First-principles data

Compound, Symmetry, Case, Theory, Volume per atom [A^3/atom], observed
ordered Si0.75Sn0.25, Fm-3m, -, DFT (PBEsol), 17.5, -
Nb2O5 (niobium pentoxide), P2/m, -1% axial strain in the [010] direction, DFT (r2SCAN), 13.7, unstrained Nb2O5 (C2/c): volume = 11.91 Å³/atom (diffraction)